First-principles data

SrTa2O6 (P-31m, #162) by r2SCAN => volume per atom 14.5 Å3/atom [expt.: SrTa2O6 (Pnma): volume = 13.12 Å³/atom (diffraction)]
SiC (P3m1, #156), +3% uniaxial strain along [11-20], other dimensions held by HSE06 => calculated energy gap 2.38 eV [expt.: unstrained SiC (4H, P63mc): band gap = 3.26 eV (300 K)]
TaNb2RuN4 (Pmm2, #25) by HSE06 => volume per atom 10.5 Å3/atom
Ti2Rh (I4/mmm, #139), -1.2% biaxial strain in the (001) plane by SG4 => average electron speed at the Fermi level 4.328 10⁵ m/s, strain energy 4.636 meV atom⁻¹, average of the two in-plane principal stresses (tension taken as positive) -3.673 GPa
CsRbTlInO4 (P2/m, #10) by r2SCAN => ε_s 13.4
GeO2 (Pna21, #33), -0.5% uniaxial strain along [100] by PBEsol => volume per atom 15.5 Å3/atom [expt.: unstrained GeO2 (P42/mnm): volume = 9.26 Å³/atom (diffraction)]
Ta3Pb (Cmmm, #65) by HSE06 (remark: doubtful) => electronic DOS in a window of about ±0.4 eV centered on the Fermi energy 0.594 states/eV per atom
MoIr2Al (P4/mmm, #123), on the lattice of MoNi2Al by PBEsol => calculated energy gap 0.00 eV
NbAuAl (Cmcm, #63) by PBEsol+DMFT => long-time d-shell moment in the paramagnet (maximum over sites) 0.241 μB, max. instantaneous d moment 1.796 μB, quasiparticle mass enhancement factor m*/m_b 1.194
MgZrZn2 (Amm2, #38) by PET-OMAD-S (machine-learned potential) => G_Hill 30.09 GPa, VRH Young's modulus 79.65 GPa, Poisson's ratio (Hill) 0.324, isotropic aggregate V_P 4.458 km s⁻¹, shear sound speed (polycrystalline) 2.277 km s⁻¹, Debye temperature (elastic) 291.9 K
Rh2PtCu3 (Amm2, #38) by r²SCAN+SOC => volume per atom 13.0 Å3/atom
Ir4In4AlB (C2/m) by PBEsol => volume per atom 16.6 Å3/atom
CdZn3Se2Te2 (R3m, #160), +1.5% uniaxial strain along [11-20] by HSE06 => calculated minimum direct energy gap 0.856 eV, strain energy 1.116 meV atom⁻¹, uniaxial tensile stress (negative in compression) 0.861 GPa
Nb4CN3 (Fmm2, #42) by HSE06 => calculated energy gap 0.00 eV
L12 NbZn3 (Pm-3m) by LDA => K_0 152 GPa
Fr2MnI4Cl2 (I4/mmm, #139) by r2SCAN => volume per atom 40.5 Å3/atom